DFT results

crystal, space group, system, theory, remark, result, expt.
intermetallic Ta₄Rh(110) slab, "I4/m, no. 87", 5.0 Å film, r2SCAN+D3(BJ)-ATM, -, surface energy γ 3.73 J/m², -
Sr2LaAg6, P6/mmm, -, r2SCAN meta-GGA, -, a 8.268 angstrom; c-axis length 3.945 angstrom; density 6.836 g/cm^3; mean distance to the closest neighbouring atom 2.960 angstrom; minimum interatomic distance 2.746 angstrom, -
Ag₂AsS₃, "Imm2, no. 44", -, TASK, doubtful, DOS near E_F (about ±0.2 eV) 0.317 states/eV per atom, -
RhTeBr, -, 2D sheet, HSE06 hybrid DFT, -, IP 6.42 eV, -
Zr2VFe3, R-3m, -, r2SCAN meta-GGA, doubtful, DOS near E_F (about ±0.4 eV) 0.779 states/eV per atom; spin polarization P close to the Fermi level 19.64 %; maximum spin magnetic moment on a single atom 2.447 Bohr magnetons, -
B8 BaO, -, -, SevenNet-0+D3(BJ) (machine-learned potential), -, formation energy from the elements -2.63 eV per atom, BaO (Fm-3m): formation enthalpy = -558.2 kJ/mol (298 K)
Pt₄Ni₄Ge₅Si₃, "Cm, no. 8", "neutral Pt on the Ge site (site 1 of 4), 32-atom cell, from the pure elements", HSE06 hybrid DFT, doubtful: it includes the strain energy of another functional's geometry, formation enthalpy 0.68 eV, -
InAlAs2, Amm2, "neutral As vacancy (next to 3 Al, 1 As and 1 In), 48-atom cell", r2SCAN meta-GGA, -, DOS near E_F (about ±0.4 eV) 0.283 states/eV per atom, -
lanthanum nickel oxide (LaNiO₃), "R3̄c, no. 167", "Sc-for-Ni substitution, 12.5% Sc", PBEsol+DMFT, -, largest screened d-shell local moment in the paramagnetic phase 1.140 Bohr magnetons; largest instantaneous d-electron local moment 1.550 Bohr magnetons, -
Sn₄TeS₇, "P3m1, no. 156", "2D sheet, 1 layer", r2SCAN+D3(BJ), doubtful, CBM depth below vacuum 5.40 eV, -
intermetallic FeCo₅Ni₂, "I4/mmm, no. 139", -, MACE-MPA-0 (machine-learned potential), without LO-TO splitting, ω_max(Γ) 244 cm^-1, -
intermetallic BaZn₂AlSn(100) slab, "I4mm, no. 107", 9.2 Å film, HSE06 hybrid DFT, -, calculated bandgap 0.00 eV, -
strontium platinum zinc germanide (SrPt₂ZnGe), "I4̄m2, no. 119", -, DFT (PBEsol), -, formation energy from the elements -0.69 eV per atom, -
hafnium antimonide (Hf₂Sb), "Fmmm, no. 69", -, DFT (PBEsol), -, DOS near E_F (about ±0.4 eV) 0.635 states/eV per atom, -
lithium copper oxide (Li₅CuO₄), "P1̄, no. 2", "(100) slab, 6.6 Å film", PBEsol+U+D3(BJ), -, IP 4.42 eV, -
TaNb2Mo8, C2/m, -, HSE06 hybrid DFT, doubtful: it includes the strain energy of another functional's geometry, formation energy from the elements -0.10 eV per atom, -
Zr₂PS₂, "R3̄m, no. 166", "I-for-S substitution, 1 in 14", rVV10, -, DOS near E_F (about ±0.4 eV) 0.349 states/eV per atom, -
UO₂F₂, "R3̄m, no. 166", "2D sheet, 4 layers", r2SCAN+rVV10+SOC, -, directionally averaged hole effective mass (harmonic mean) 3.861 m₀, -
Ta2Se3Te, P-6m2, -, rev-vdW-DF2, -, DOS near E_F (about ±0.4 eV) 0.757 states/eV per atom, -
2H-SnS2, P-3m1, "sheet, 3 layers", HSE06@PBE, -, calculated minimum direct band gap 2.610 eV, bulk SnS2 (P-3m1): smallest direct gap = 2.88 eV (optical measurement)
intermetallic HfCrCo, "Amm2, no. 38", "Fe-for-Co substitution (next to 2 Co, 4 Cr and 6 Hf), 1 in 12", r2SCAN+rVV10, -, DOS near E_F (about ±0.4 eV) 1.005 states/eV per atom, -
L1₁-ordered PtCu, -, "Mo-for-Cu substitution, 1 in 16", HSE06 hybrid DFT, -, DOS near E_F (about ±0.4 eV) 0.415 states/eV per atom, -
indium gallium nitride (In₂GaN₃), "P31m, no. 157", "neutral Ga vacancy defect, 36-atom cell", DFT-LDA, "doubtful: the moment doesn't fit the electron count, so bands are partly filled on this k-mesh", cell spin magnetic moment 2.854 Bohr magnetons; maximum spin magnetic moment on a single atom 0.235 Bohr magnetons, -
SnGe2, I-4m2, -, MACE-MPA-0 (machine-learned potential), -, formation energy from the elements 0.04 eV per atom, -
zirconium aluminum carbide (Zr₄AlC₃), "P6₃/mmc, no. 194", "neutral C vacancy defect (site 1 of 2), 48-atom cell", r2SCAN+SOC, -, DOS near E_F (about ±0.4 eV) 0.286 states/eV per atom, -
intermetallic Zr₂ZnAl, "I4/mmm, no. 139", -, TASK, -, DOS near E_F (about ±0.2 eV) 0.674 states/eV per atom; Fermi-surface average of v_F 4.082 10⁵ m/s, -
intermetallic TaAu₅, "Amm2, no. 38", "Zr-for-Ta substitution, 1 in 6", HISS, -, DOS near E_F (about ±0.4 eV) 0.379 states/eV per atom, -
intermetallic Ba₂InGa₇, "P4̄m2, no. 115", "neutral Ba on the Ga site (site 2 of 5), 30-atom cell", DFT (PBEsol), -, DOS near E_F (about ±0.4 eV) 0.313 states/eV per atom, -
NaGeSb(101̄0) slab, "P6₃mc, no. 186", 10.4 Å film, DFT (PBEsol), -, surface energy γ 0.68 J/m², -
intermetallic Zr₃Au₂Zn₄(001) slab, "C2/m, no. 12", 14.0 Å film, r2SCAN meta-GGA, -, surface energy γ 1.43 J/m², -
Sr2InAuN2, P4mm, -, HSE06 hybrid DFT, -, calculated bandgap 0.00 eV, -
geikielite (MgTiO₃), -, "(101̄1) slab, 16.7 Å film", r2SCAN+D3(BJ), -, surface energy γ 1.81 J/m², -